Calculations on rhombohedral Mn2AlSbO6 (R3, rhombohedral) with r²SCAN+U yield a maximum local moment m_max of 4.20 μ_B, a saturation magnetic polarisation J_s of 0.00 T and a lowest energy among non-FM spin configurations, referenced to FM of -29 meV per magnetic atom. With r²SCAN+rVV10, we obtain for orthorhombic Fe2RhCl6 (Pnnm, orthorhombic) a crystal density of 3.99 g/cm3, an energy above the lowest-energy combination of other phases of 70 meV per atom and an atomisation energy per atom of 3.59 eV/atom. Calculations on rhombohedral magnesium thioaluminate (R-3m, rhombohedral) with r²SCAN+rVV10 yield a mean atomic volume of 20.5 Å³ per atom. In the lab, MgAl2S4 (Pnma) shows a volume of 19.10 Å³/atom (diffraction). With r2SCAN, we obtain for cubic Ti2MoIn (Fm-3m, cubic) a crystal density of 7.43 g/cm3, an energy above the lowest-energy combination of other phases of -2 meV per atom, an atomisation energy per atom of 4.55 eV/atom and a density of states at the Fermi energy of 0.70 per eV per atom. Calculations on Ba2RhO4 (I4/mmm) with r2SCAN yield a mean atomic volume of 15.3 Å³ per atom. Calculations on trigonal MnPd2F6 (P-31m, trigonal) with r²SCAN+U yield a calculated band gap of 1.36 eV. With r²SCAN+U, we obtain for monoclinic CsFeMoF6 (C2, monoclinic) a mean atomic volume of 22.4 Å³ per atom. With r2SCAN, we obtain for trigonal LuY2H4 (P-3m1, trigonal) a magnetization M of 0.17 μ_B/atom. With r²SCAN+rVV10, we obtain for Mn2OSe (P4/mmm) a formation energy from the elements of -1.35 eV/atom. With r²SCAN+rVV10, we obtain for orthorhombic GaIrS3 (Cmc21, orthorhombic) a magnetization M of 0.00 μ_B/atom. With r2SCAN, we obtain for KFe3O6·2H2O (P1) a maximum local moment m_max of 3.82 μ_B, a saturation magnetic polarisation J_s of 0.22 T and a lowest energy among non-FM spin configurations, referenced to FM of -119 meV per magnetic atom. Calculations on orthorhombic Ta3Ru2IrB3 (Pmma, orthorhombic) with PBE yield a formation energy from the elements of -0.60 eV/atom. Calculations on Mn2NiP (P4/nmm) (no spin) with r²SCAN+rVV10 yield a mean atomic volume of 10.3 Å³ per atom. With r²SCAN+rVV10, we obtain for monoclinic CrB2O3F2 (Cm, monoclinic) a crystal density of 3.44 g/cm3, an energy above the lowest-energy combination of other phases of 42 meV per atom and an atomisation energy per atom of 5.97 eV/atom. Calculations on C15 SmRu2 with PBE yield a G-modulus of 20.4 GPa and an E of 59 GPa. With r²SCAN+U, we obtain for RbNaCoO3 (C2/c) a mean atomic volume of 14.1 Å³ per atom. With PBE, we obtain for MgMn4O5 (I-4m2) a magnetization M of 0.00 μ_B/atom. Calculations on orthorhombic CaGd2TlN (Imma, orthorhombic) with r2SCAN yield a magnetization M of 0.00 μ_B/atom. With HSE06, we obtain for tetragonal Rb3MgH5 (I4/mcm, tetragonal) a calculated band gap of 4.02 eV. Calculations on tetragonal CaRu2SiAs (I4mm, tetragonal) with anisotropic Eliashberg theory in PBEsol yield a T_c obtained by solving the anisotropic Eliashberg equations of 0.2 K. With PBEsol, we obtain for cubic VRuGe (F-43m, cubic) (remark: the magnetic order is undecided) a magnetization M of 0.11 μ_B/atom. With r2SCAN, we obtain for rhombohedral Hf3In (R3m, rhombohedral) a G-modulus of 34 GPa and an E of 92 GPa. With r2SCAN, we obtain for rhombohedral K2Ni3Te4 (R-3m, rhombohedral) a formation energy from the elements of -0.51 eV/atom. With r2SCAN, we obtain for rhombohedral NaMn2O4 (R-3m, rhombohedral) a formation energy from the elements of -2.00 eV/atom.